First-principles data

| crystal | symmetry | theory | result | lab value |
|---|---|---|---|---|
| La3Mg7Ge4 | C2/m | DFT-r2SCAN | number of electrons in occupied 4p states per Ge atom 3.8; Ge 4p-band center vs. EF (occupied states) -2.59 eV | - |
| Rh2NiGa | P4/mmm | DFT-r2SCAN | number of electrons in occupied 4d states per Rh atom 8.4; Rh 4d-band center vs. EF (occupied states) -2.73 eV; number of electrons in occupied 3d states per Ni atom 8.6; Ni 3d-band center vs. EF (occupied states) -2.03 eV; number of electrons in occupied 4s states per Ga atom 1.1; Ga 4s-band center vs. EF (occupied states) -7.59 eV | - |
| D03 Fe3Co | Fm-3m | DFT-r2SCAN | Bader partial charge averaged over Fe sites 0.09 e; Bader partial charge averaged over Co sites -0.26 e | - |
| Mg2WN3 | C2/c | DFT-HSE06 | calculated band gap 0.00 eV | - |
| CaAg5Sn2 | Immm | DFT-r2SCAN | calculated fundamental gap including spin–orbit effects 0.00 eV | - |
| FePt5Ga2 | Cmmm | DFT-r2SCAN | relative change in magnetic moment per unit volumetric strain, (dM/M)/(dV/V) 0.37; K 220 GPa | - |
| K6ICl5 | C2/m | r2SCAN+rVV10 | hole effective mass along a direction 14° from [101] 5.4 m_0; hole effective mass along a direction 14° from [10−1] 16 m_0; b-axis hole effective mass 20 m_0 | - |
| Zr6NiZn5 | Immm | r2SCAN+SOC | magnetic anisotropy energy density 0.021 MJ/m³; E_MAE 0.028 meV per magnetic atom; spin magnetization 0.10 T | - |
| Ba2NiPuO6 | Fm-3m | r2SCAN+U | dNN(Pu–O) 2.07 angstrom; dNN(Ni–O) 2.08 angstrom; dNN(Ba–O) 2.93 angstrom | - |
| PbCrF4 | I4/mcm | r2SCAN+U | average electron effective mass 0.63 m_0 | - |
| Li2O2 | Immm | DFT-HSE06 | calculated direct gap Eg^dir 4.60 eV; calculated fundamental gap including spin–orbit effects 4.08 eV | Li2O2 (P63/mmc): optical gap = 3.0 eV (powder, 295 K, UV/Vis diffuse reflectance) |
| PaRuPH | P4/nmm | DFT-r2SCAN | Ru-site Vzz -0.93 ×10²¹ V/m²; ηQ(Ru) 0.00; Ru quadrupolar coupling constant CQ (absolute value) 10.4 MHz; highest NQR transition frequency for Ru 3.12 MHz; P-site Vzz 0.62 ×10²¹ V/m²; ηQ(P) 0.00 | - |
| Sc5Rh6Ga | Immm | DFT-r2SCAN | ⟨V_Bader⟩(Sc) 9.8 Å^3; ⟨V_Bader⟩(Rh) 21.4 Å^3; ⟨V_Bader⟩(Ga) 13.8 Å^3 | - |
| La4SbAsSe2 | P2/m | r2SCAN+rVV10 | dNN(La–As) 3.07 angstrom; dNN(La–Se) 3.07 angstrom; dNN(La–Sb) 3.15 angstrom | - |
| KLiIn2Br8 | I-4m2 | r2SCAN+rVV10 | dNN(In–Br) 2.51 angstrom; dNN(Li–Br) 3.08 angstrom; dNN(K–Br) 3.18 angstrom | - |
| La3In4 | Cmcm | DFT-r2SCAN | enthalpy of formation -0.61 eV per atom | - |
| Li4Tb3ErS8 | R-3m | DFT-r2SCAN | average electron effective mass 0.53 m_0 | - |
| Ca2HfSnN4 | P2/m | DFT-r2SCAN | enthalpy of formation -1.17 eV per atom | - |
| ErZnTl | P6_3/mmc | DFT-r2SCAN | Bader partial charge averaged over Er sites 1.51 e; Bader partial charge averaged over Zn sites -0.27 e; Bader partial charge averaged over Tl sites -1.23 e | - |
| CaCu3Ga2Ru2O12 | C2/m | DFT-r2SCAN | electron m* (∥ a) 0.21 m_0; me* along b 1.8 m_0; electron effective mass perpendicular to the ab plane 21 m_0 | - |
| Sc4RhGe8 | Pmm2 | DFT-r2SCAN | interband contribution to ε2 at 0.5 eV 97; interband contribution to ε2 at 0.75 eV 67; interband contribution to ε2 at 1 eV 41; interband contribution to ε2 at 1.25 eV 26; interband contribution to ε2 at 1.5 eV 22; interband contribution to ε2 at 2 eV 21 | - |
| C10H10O3 | P-1 | r2SCAN+rVV10 | electron effective mass for density of states calculations 4.1 m_0; effective conduction band density of states (300 K) 2.1e+20 cm⁻³; gap to the next-higher conduction band 0.07 eV; mh 2.6 m_0; density of states effective mass of holes 4.4 m_0; valence band effective density of states Nv at 300 K 2.3e+20 cm⁻³ | - |
| ScZr4S8 | R-3m | DFT-r2SCAN | ε1 at 633 nm 4.1; Im(ε) at 633 nm 2.3 | - |
| La3Zn4Sn4 | Immm | DFT-r2SCAN | interband contribution to ε2 at 0.5 eV 27; interband contribution to ε2 at 0.75 eV 30; interband contribution to ε2 at 1 eV 31; interband contribution to ε2 at 1.25 eV 27; interband contribution to ε2 at 1.5 eV 24; interband contribution to ε2 at 2 eV 19 | - |